Calculated properties

compound & symmetry & theory & result & measured \\
\hline
NpK$_3$S$_4$ & P2/c & HSE06 & calculated smallest valence-to-conduction band separation at the same k-point 1.20 eV & - \\
PuFr$_2$I$_6$ & Fm-3m & r2SCAN+U & calculated smallest valence-to-conduction band separation at the same k-point 0.78 eV; calculated E$_g$^SOC 0.73 eV & - \\
UCl3·6H2O & P2/c & HSE06 & calculated smallest valence-to-conduction band separation at the same k-point 2.81 eV & - \\
RbIO$_3$ & R3m & HSE06 & calculated smallest valence-to-conduction band separation at the same k-point 3.97 eV; calculated E$_g$^SOC 3.74 eV; calculated lowest direct energy gap with spin–orbit effects 3.74 eV & band gap = 4.0 eV (powder), optical gap = 4.0 eV (at an unstated temperature) \\
C$_{12}$H$_{10}$ClF$_3$O$_3$ & P-1 & HSE06 & calculated smallest valence-to-conduction band separation at the same k-point 3.85 eV; calculated E$_g$^SOC 3.85 eV & - \\
SnPdTe$_3$ & C2/m & HSE06 & calculated smallest valence-to-conduction band separation at the same k-point 0.91 eV; calculated E$_g$^SOC 0.52 eV; calculated lowest direct energy gap with spin–orbit effects 0.82 eV & - \\
C$_{20}$H$_{11}$Br$_2$NO$_2$ & P-1 & HSE06 & calculated smallest valence-to-conduction band separation at the same k-point 2.58 eV; calculated E$_g$^SOC 2.51 eV & - \\
SnSrOSe & Pnma & HSE06 & calculated smallest valence-to-conduction band separation at the same k-point 2.04 eV; calculated E$_g$^SOC 1.99 eV; calculated lowest direct energy gap with spin–orbit effects 1.99 eV & - \\
PaAg$_2$Cs$_2$Te$_4$ & C222 & HSE06 & calculated smallest valence-to-conduction band separation at the same k-point 2.43 eV & - \\
Bi$_2$MgSrBa & Cmc2$_1$ & HSE06 & calculated smallest valence-to-conduction band separation at the same k-point 0.96 eV; calculated E$_g$^SOC 0.32 eV; calculated lowest direct energy gap with spin–orbit effects 0.48 eV & - \\
6H-B phase of NiBa$_3$Sb$_2$O$_9$ & - & HSE06 & calculated smallest valence-to-conduction band separation at the same k-point 2.38 eV; calculated E$_g$^SOC 2.38 eV & - \\
PuHBr$_4$ & P-1 & HSE06 & calculated smallest valence-to-conduction band separation at the same k-point 3.06 eV & - \\